First-principles data

formula	space group	system	lab value	theory	calculated electronic band gap [eV]
WMoO6	P4mm	-1% biaxial strain in the (001) plane	-	HSE06@PBE	1.82
MgZn₂O₃	Imm2	-	MgZn2O3 (alloy, P63mc): band gap 3.99 eV (film, optical transmission)	HSE06@PBE	3.38
CoNi₃	Cmmm	-	-	vdW-DF-cx	0.00
Mg4SeTe3	P3m1	-0.5% biaxial strain in the (0001) plane	-	HSE06@PBE	2.69